| crystal | symmetry | case | functional | remark | result | experiment |
|---|---|---|---|---|---|---|
| alpha-aluminium | - | at 6 GPa | DFT-PBEsol | - | density of states within about 0.2 eV of the Fermi energy 0.373 states/eV per atom; average Fermi velocity 14.68 10⁵ m/s; ħω_p (directional average) 12.39 eV; mean ρ0 × λ over crystal directions 5.005 10⁻¹⁶ Ω m² | Al (Fm-3m) at ambient pressure: plasma energy = 12.5 eV (by fitting optical data), product of resistivity and mean free path = 7.6 10⁻¹⁶ Ω m² (single crystal, by Fuchs' model, residual resistivity against thickness) |
| B2 PdCu | Pm-3m | at 5 GPa | DFT-PBE | doubtful | density of states within about 0.2 eV of the Fermi energy 0.658 states/eV per atom | - |
| rhombohedral HfMoWC2 | R3m | - | DFT-r2SCAN | - | density of states within about 0.2 eV of the Fermi energy 0.635 states/eV per atom | - |
| Heusler TiCu2In | - | - | DFT-r2SCAN | - | density of states within about 0.2 eV of the Fermi energy 0.450 states/eV per atom; average Fermi velocity 4.818 10⁵ m/s | - |
| B2 CoGa | Pm-3m | - | DFT-r2SCAN | - | density of states within about 0.2 eV of the Fermi energy 0.523 states/eV per atom; average Fermi velocity 2.629 10⁵ m/s; ħω_p (directional average) 4.072 eV; mean ρ0 × λ over crystal directions 15.78 10⁻¹⁶ Ω m² | - |
| tetragonal yttrium nickel borocarbide | I4/mmm | - | DFT-PBEsol | - | density of states within about 0.2 eV of the Fermi energy 0.468 states/eV per atom; GH 78.79 GPa; Young's modulus (Voigt–Reuss–Hill average) 208.8 GPa; elastic modulus C11 302.7 GPa; elastic modulus C12 149.1 GPa; elastic modulus C13 151.3 GPa | C11 = 284 GPa (single crystal, 300 K, ultrasonic time of flight), C12 = 157 GPa (single crystal, 300 K, resonant ultrasound spectroscopy), C13 = 125 GPa (300 K, ultrasound) |
| L10 PtZn | - | at 7.5 GPa | DFT-r2SCAN | - | density of states within about 0.2 eV of the Fermi energy 0.198 states/eV per atom; average Fermi velocity 12.10 10⁵ m/s | - |
| cubic MgAgBi | F-43m | on the lattice of MgAgSb | DFT (LDA) | - | density of states within about 0.2 eV of the Fermi energy 0.184 states/eV per atom; average Fermi velocity 8.700 10⁵ m/s | - |
| C54 titanium disilicide | Fddd | - | DFT-PBEsol | - | density of states within about 0.2 eV of the Fermi energy 0.364 states/eV per atom; ħω_p (directional average) 5.157 eV; mean ρ0 × λ over crystal directions 12.12 10⁻¹⁶ Ω m² | plasma energy = 4.2 eV (optical) |
| 1T-niobium(IV) telluride | P-3m1 | on the lattice of PdTe2 | DFT-PBE | - | density of states within about 0.2 eV of the Fermi energy 1.377 states/eV per atom; average Fermi velocity 2.413 10⁵ m/s | - |
| trigonal CoCuAl3 | P3m1 | - | DFT-PBE | - | density of states within about 0.2 eV of the Fermi energy 0.274 states/eV per atom | - |
| trigonal NiCuSn2 | P-3m1 | on the lattice of AuCuSn2 | DFT-PBEsol | - | density of states within about 0.2 eV of the Fermi energy 0.520 states/eV per atom; average Fermi velocity 7.034 10⁵ m/s | - |
| Hf2VCN2 | P3m1 | - | DFT-r2SCAN | - | density of states within about 0.2 eV of the Fermi energy 0.364 states/eV per atom; ħω_p (directional average) 4.107 eV; basal-plane Drude plasma energy ħω_p 4.697 eV; unscreened plasma frequency along c 2.546 eV; mean ρ0 × λ over crystal directions 13.19 10⁻¹⁶ Ω m²; ρλ figure of merit for basal-plane transport 10.11 10⁻¹⁶ Ω m² | - |
| Na | Im-3m | at 2 GPa | PW91 | - | density of states within about 0.2 eV of the Fermi energy 0.415 states/eV per atom; average Fermi velocity 11.10 10⁵ m/s; ħω_p (directional average) 6.552 eV; mean ρ0 × λ over crystal directions 12.37 10⁻¹⁶ Ω m² | Na (bcc, Im-3m) at ambient pressure: plasma energy = 5.71 eV (optical) |
| MoVC2 | P-3m1 | - | DFT-PBEsol | - | density of states within about 0.2 eV of the Fermi energy 0.718 states/eV per atom; average Fermi velocity 3.154 10⁵ m/s; ħω_p (directional average) 5.049 eV; basal-plane Drude plasma energy ħω_p 5.058 eV; unscreened plasma frequency along c 5.033 eV; mean ρ0 × λ over crystal directions 7.266 10⁻¹⁶ Ω m² | - |
| hexagonal YAuGe | P63mc | - | DFT-PBE | doubtful | density of states within about 0.2 eV of the Fermi energy 0.152 states/eV per atom | - |
| hexagonal tantalum mononitride | P-62m | at 6 GPa | DFT-PBE | - | density of states within about 0.2 eV of the Fermi energy 0.089 states/eV per atom | - |
| CSi3 | P3m1 | - | revPBE | - | density of states within about 0.2 eV of the Fermi energy 0.257 states/eV per atom | - |
| trigonal Hf2CO | P-3m1 | on the lattice of Hf2CN | DFT-PBEsol | - | density of states within about 0.2 eV of the Fermi energy 0.234 states/eV per atom; average Fermi velocity 4.203 10⁵ m/s; ħω_p (directional average) 3.565 eV; basal-plane Drude plasma energy ħω_p 2.917 eV; unscreened plasma frequency along c 4.595 eV; mean ρ0 × λ over crystal directions 19.61 10⁻¹⁶ Ω m² | - |
| cubic ZrCu2In | Fm-3m | - | DFT-PBEsol | - | density of states within about 0.2 eV of the Fermi energy 0.331 states/eV per atom; average Fermi velocity 6.884 10⁵ m/s; GH 55.75 GPa; Young's modulus (Voigt–Reuss–Hill average) 146.7 GPa; elastic modulus C11 177.0 GPa; elastic modulus C12 110.5 GPa | - |
| B2 RuGa | Pm-3m | at 4.5 GPa | DFT-PBE | - | density of states within about 0.2 eV of the Fermi energy 0.928 states/eV per atom; average Fermi velocity 4.656 10⁵ m/s | - |
| orthorhombic TaW2Mo | Pmmm | - | DFT-PBEsol | - | density of states within about 0.2 eV of the Fermi energy 0.399 states/eV per atom; average Fermi velocity 7.678 10⁵ m/s; GH 128.4 GPa; Young's modulus (Voigt–Reuss–Hill average) 335.1 GPa; isotropic Poisson ratio (VRH) 0.305; polycrystalline longitudinal sound velocity 5.232 km/s | - |
| cubic platinum | Fm-3m | +2.4% biaxial strain in the (001) plane, other dimensions held | DFT-PBE | - | density of states within about 0.2 eV of the Fermi energy 1.998 states/eV per atom; average Fermi velocity 3.862 10⁵ m/s; energy relative to the unstrained structure 28.94 meV atom⁻¹; mean biaxial stress (tension positive) 11.00 GPa | - |
| rock-salt TiC | Fm-3m | at 6 GPa | DFT (LDA) | - | density of states within about 0.2 eV of the Fermi energy 0.144 states/eV per atom | - |
| rock-salt zirconium mononitride | - | - | DFT-PBE | - | density of states within about 0.2 eV of the Fermi energy 0.337 states/eV per atom; average Fermi velocity 10.10 10⁵ m/s; ħω_p (directional average) 8.709 eV; mean ρ0 × λ over crystal directions 6.688 10⁻¹⁶ Ω m² | ZrN (Fm-3m): plasma energy = 8.08 eV (film, Drude-Lorentz fit to a published dielectric function) |
| fluorite-type germanium oxide | - | - | DFT-PBE | doubtful | density of states within about 0.2 eV of the Fermi energy 0.040 states/eV per atom | - |
| WC-type molybdenum monocarbide | - | +1.5% uniaxial strain along [11-20], other dimensions held | DFT-PBEsol | - | density of states within about 0.2 eV of the Fermi energy 0.213 states/eV per atom; average Fermi velocity 5.666 10⁵ m/s; ħω_p (directional average) 4.236 eV; mean ρ0 × λ over crystal directions 16.30 10⁻¹⁶ Ω m²; energy relative to the unstrained structure 4.568 meV atom⁻¹; tension-positive uniaxial stress 9.324 GPa | - |
| Ag | Fm-3m | +1.5% biaxial strain in the (001) plane | SCC-DFTB (tight binding) | - | density of states within about 0.2 eV of the Fermi energy 0.339 states/eV per atom; average Fermi velocity 11.65 10⁵ m/s; energy relative to the unstrained structure 0.963 meV atom⁻¹; mean biaxial stress (tension positive) 0.546 GPa | - |
| WMoCSi | Pmm2 | - | DFT-r2SCAN | - | density of states within about 0.2 eV of the Fermi energy 0.443 states/eV per atom; average Fermi velocity 3.929 10⁵ m/s; ħω_p (directional average) 4.181 eV; mean ρ0 × λ over crystal directions 13.36 10⁻¹⁶ Ω m² | - |
| tetragonal Ti2NbCN2 | I4mm | - | PBE+rVV10L | - | density of states within about 0.2 eV of the Fermi energy 0.327 states/eV per atom | - |
| cubic trivanadium silicide | - | - | DFT-PBEsol | - | density of states within about 0.2 eV of the Fermi energy 1.506 states/eV per atom | - |
| fluorite-type nickel disilicide | - | at 6 GPa | DFT (LDA) | - | density of states within about 0.2 eV of the Fermi energy 0.286 states/eV per atom; average Fermi velocity 6.482 10⁵ m/s | - |